Experimentally, ZrSiTe (P4/nmm) has a bulk modulus of 40.9 GPa (single crystal, high-pressure single-crystal X-ray diffraction). With r2SCAN+rVV10, we obtain for tetragonal zirconium silicon telluride (ZrSiTe) (P4/nmm) a K_0 of 52 GPa.
Calculations on Ti3C2O2 (R-3m) with r²SCAN yield a K_0 of 97 GPa.
With r²SCAN, we obtain for hexagonal Sc4Zr5 (P6/mmm) a K_0 of 78 GPa.
With r2SCAN+rVV10, we obtain for rhombohedral SrGa2Ge2As2 (R-3m) a K_0 of 64 GPa.
With r²SCAN, we obtain for SrMo2O7 (P21/c) a K_0 of 25 GPa.
Calculations on tetragonal Hf4NbN5 (I4/m) with r²SCAN yield a K_0 of 287 GPa.
Calculations on monoclinic Si2As2O7 (C2) with r²SCAN yield a K_0 of 16 GPa.
Calculations on CsKPdC2 (P41212) with GGA-PBEsol yield a K_0 of 35 GPa.
With r²SCAN, we obtain for Li4B3C5 (P-6m2) a K_0 of 172 GPa.
Calculations on hexagonal Zr3Ru2CuIn3 (P-62m) with r²SCAN yield a K_0 of 142 GPa.
With r²SCAN, we obtain for Sc4Ti2C5 (C2/m) a K_0 of 146 GPa.
Calculations on orthorhombic ordered InGaGe0.5Si0.5As2 (Imm2) with r2SCAN+rVV10 yield a K_0 of 69 GPa.
Calculations on tetragonal CdIn2SiAs4 (I-42m) with r2SCAN+rVV10 yield a K_0 of 65 GPa.
Calculations on tetragonal SrCdO2 (I41/amd) with r²SCAN yield a K_0 of 112 GPa.
Calculations on orthorhombic LiLaTi2Te6 (Cmc21) with r²SCAN yield a K_0 of 35 GPa.
Calculations on rhombohedral Fe8Co7Ni (R3m) with r²SCAN yield a K_0 of 202 GPa.
Calculations on monoclinic W2RhPt3 (Cm) with r²SCAN yield a K_0 of 314 GPa.
With r2SCAN+rVV10, we obtain for molybdomenite (lead selenite) a K_0 of 56 GPa.
With r²SCAN, we obtain for La4Ni5Cu2 (P2/m) a K_0 of 71 GPa.
Calculations on cubic LiHfFeAs (F-43m) with r2SCAN+rVV10 yield a K_0 of 156 GPa.
With r²SCAN, we obtain for tetragonal ordered Hg0.5Cd0.5I2 (P-4m2) a K_0 of 9 GPa.
Calculations on CaAl9Bi2Sb7Te (R3m) with r²SCAN yield a K_0 of 50 GPa.
In experiments on PbTiO3 (P4mm), the bulk modulus is 88 GPa (tetragonal perovskite, single crystal, Brillouin light scattering). With r²SCAN, we obtain for tetragonal PbTiO3 (P4mm) a K_0 of 73 GPa.
With GGA-PBEsol, we obtain for cubic ScZr3Os4 (Im-3m) a K_0 of 218 GPa.
Calculations on tetragonal Ca4SnO5 (I4) with r2SCAN+rVV10 yield a K_0 of 105 GPa.
Calculations on Si6P (Pnma) with r²SCAN yield a K_0 of 96 GPa.
With r²SCAN, we obtain for AuCu3-type ScIn3 a K_0 of 65 GPa.
Calculations on Pd2Be3Si (R-3m) with r²SCAN yield a K_0 of 178 GPa.
With r²SCAN, we obtain for tetragonal ordered Ga0.2Al0.8Sb (I-4) a K_0 of 55 GPa.
With r²SCAN, we obtain for orthorhombic Cr3N (C2221) a K_0 of 125 GPa.
Calculations on triclinic Cu2Pd3O8 (P-1) with r2SCAN+U yield a K_0 of 80 GPa.
With r²SCAN, we obtain for tetragonal lanthanum copper oxysulfide (LaCuOS) (P4/nmm) a K_0 of 91 GPa.